Simulation summary

InMg$_{2}$SbTe$_{2}$ (space group Pmn2$_{1}$) / HSE06 / computed band gap 1.64 eV
Tl$_{2}$SiF$_{6}$ (space group Fm$\bar{3}$m) / r2SCAN+rVV10 / computed band gap 5.25 eV
V$_{4}$Hf$_{3}$N$_{8}$ (space group P6$_{3}$/mmc) / r2SCAN / computed band gap 0.09 eV
V$_{2}$IClF$_{4}$ (space group Pmma) / r2SCAN+U+rVV10 / computed band gap 0.00 eV
Al$_{4}$GaZn$_{3}$ (space group R$\bar{3}$m) / PBEsol / computed band gap 0.00 eV
rock-salt GeTe / HSEsol / computed band gap 0.33 eV [experimental value: GeTe (amorphous): optical gap 0.52 eV (298 K, photon energy where absorption coefficient is 100 cm-1)]
KN$_{3}$H (space group P1) / HSE06 / computed band gap 3.63 eV
K2Se2 (space group P-62m) / r2SCAN+rVV10 / computed band gap 1.01 eV
TiGe7O16 (space group P2) / HSE06 / computed band gap 4.39 eV
Ti$_{2}$ZnHgO$_{6}$ (space group R3) / r2SCAN / computed band gap 2.46 eV
SnTi$_{3}$O$_{7}$ (space group P2$_{1}$/m) / DD-r2SCANH with spin-orbit coupling / computed band gap 2.79 eV
Ba$_{4}$Bi$_{2}$Cd$_{2}$O$_{12}$ (space group Pm) / r2SCAN+rVV10 / computed band gap 0.53 eV
ullmannite-type IrSbSe / HSE06 / computed band gap 1.91 eV
SiB2O5 (space group C2221) / HSE06 / computed band gap 7.57 eV
Sr$_{2}$B$_{6}$O$_{11}$ (space group P$\bar{1}$) / r2SCAN+rVV10 / computed band gap 5.42 eV
Ba2ScSbO6 (space group Fm-3m) / G0W0 with spin-orbit coupling / computed band gap 6.07 eV [experimental value: band gap 4.2 eV (powder, diffuse reflectance)]
wolframite-type NbScO$_{4}$ (space group P2/c) / HSE06 / computed band gap 5.13 eV [experimental value: band gap 4.8 eV (monoclinic wolframite-type, powder, UV-vis diffuse reflectance)]
Zn2BeSe3 (space group Imm2) / HSE06 / computed band gap 3.16 eV
V$_{5}$S$_{8}$ (space group C2/m) / HSE06 / computed band gap 0.98 eV
GeS (space group Cmcm) / HSE06 / computed band gap 0.91 eV [experimental value: GeS (orthorhombic layered alpha-GeS, Pnma): band gap 1.69 eV (0 K, optical absorption)]
Mo$_{4}$Gd$_{2}$O$_{15}$ (space group P$\bar{1}$) / r2SCAN / computed band gap 2.80 eV
Au$_{4}$BeCd$_{2}$MgCs$_{4}$Te$_{8}$ (space group C222) / r2SCANh / computed band gap 2.86 eV
LaTlS$_{2}$ (space group R$\bar{3}$m) / DD-RSH-CAM with spin-orbit coupling / computed band gap 2.77 eV
NaGaTe₂ (space group Pna2₁) / DD-r2SCANH with spin-orbit coupling / computed band gap 2.56 eV